First-principles data

rhombohedral Y$_{2}$CS (R$\bar{3}$m, no. 166) / DFT (PBEsol) / volume 18 Å³ per atom
tetragonal SrS$_{2}$ (I4/mcm, no. 140) / HSE12 / volume 24 Å³ per atom
monoclinic Al$_{3}$SbTe$_{2}$ (C2/m, no. 12) / r2SCAN meta-GGA / volume 24 Å³ per atom
Ba2CuAgCd2S5 (Cm), +0.75% biaxial strain in the (001) plane / HSE06 hybrid DFT / volume 24 Å³ per atom
hexagonal YRuAl (P$\bar{6}$m2, no. 187) / vdW-DF2 / volume 21 Å³ per atom
Zr5C2N3 (P-6m2) / WC / volume 13 Å³ per atom
trigonal Mg$_{2}$VI$_{6}$ (P$\bar{3}$1m, no. 162) / DFT-LDA / volume 32 Å³ per atom
RbLiTeI6 (P312) / WC / volume 45 Å³ per atom
monoclinic Rb$_{2}$LaBiTeS$_{3}$ (Pm, no. 6) / DFT-LDA / volume 30 Å³ per atom
rhombohedral Hf$_{2}$NbN$_{2}$ (R$\bar{3}$m, no. 166) / OFR2 / volume 13 Å³ per atom
trigonal ordered Sn$_{0.25}$Ge$_{0.625}$Si$_{0.125}$ (P3m1, no. 156), ε_[0001] = +3%, uniaxial / r2SCAN meta-GGA / volume 26 Å³ per atom
rhombohedral Ca$_{4}$As$_{2}$HBr (R$\bar{3}$m, no. 166) / DFT (PBEsol) / volume 24 Å³ per atom
tetragonal TiPtZn (P4mm, no. 99) / PET-OMat-S (machine-learned potential) / volume 15 Å³ per atom
tetragonal Al$_{2}$SnSe (I$\bar{4}$2d, no. 122) / r2SCAN+D3(BJ)-ATM / volume 27 Å³ per atom
α-cristobalite SiO$_{2}$ (P4$_{1}$2$_{1}$2, no. 92), +2% biaxial strain parallel to (100) / BKS (force field) / volume 14 Å³ per atom; vs measured: unstrained SiO2 (P41212): volume = 14.35 Å³/atom (diffraction)
rhombohedral LiFeZr₂O₆ (R3, rhombohedral) / HSE06 hybrid DFT / volume 11 Å³ per atom
monoclinic ordered Ba$_{0.5}$Sr$_{0.5}$Ge$_{2}$P$_{2}$ (P2/m, no. 10) / SCAN+rVV10 / volume 23 Å³ per atom
trigonal GaAl$_{2}$P$_{2}$As (P3m1, no. 156) / rSCAN / volume 21 Å³ per atom
4H-SiC (P63mc), +2.4% uniaxial strain along [11-20] / PET-OMAD-S+D3(BJ) (machine-learned potential) / volume 10 Å³ per atom; vs measured: unstrained SiC (R3m): volume = 10.33 Å³/atom (diffraction)
Cu3Au-type TiIr$_{3}$ / DFT (PBEsol) / volume 14 Å³ per atom; vs measured: volume = 14.36 Å³/atom (diffraction)
tetragonal Ir$_{2}$CuZn (P4mm, no. 99), ε_[100] = +0.75%, uniaxial / MACE-MPA-0 (machine-learned potential) / volume 14 Å³ per atom
tetragonal ordered Rb$_{0.5}$K$_{0.5}$SrSb (P4mm, no. 99) / DFT (PBEsol) / volume 43 Å³ per atom
Ni3Si (Pm-3m), +2% uniaxial strain along [110] / r2SCAN-L / volume 11 Å³ per atom
Pb2HgSnSe4 (R-3m) / r2SCAN+rVV10 / volume 27 Å³ per atom
trigonal TaV$_{2}$SiC$_{4}$ (P3m1, no. 156), -2% biaxial strain parallel to (10$\bar{1}$0) / r2SCAN+SOC / volume 11 Å³ per atom
rhombohedral Al$_{2}$GaAs$_{3}$ (R3, no. 146) / MACE-MPA-0 (machine-learned potential) / volume 24 Å³ per atom
zinc-blende MgSe / r2SCAN meta-GGA / volume 26 Å³ per atom
K2YO6Cl (Fm-3m) / SCAN+rVV10 / volume 12 Å³ per atom
RaCaBr4 (C2/m) / PET-MAD-S 1.6 (machine-learned potential) / volume 36 Å³ per atom
orthorhombic ordered Mg$_{0.4}$Cd$_{0.6}$S (Imm2, no. 44) / r2SCAN+D3(BJ)-ATM / volume 24 Å³ per atom
trigonal ordered In$_{0.5}$Al$_{0.5}$P$_{0.5}$As$_{0.5}$ (P3m1, no. 156) / DFT (PBEsol) / volume 24 Å³ per atom
rhombohedral HfSe$_{2}$ (R$\bar{3}$m, no. 166), -1.5% biaxial strain parallel to (0001) / rev-vdW-DF2 / volume 25 Å³ per atom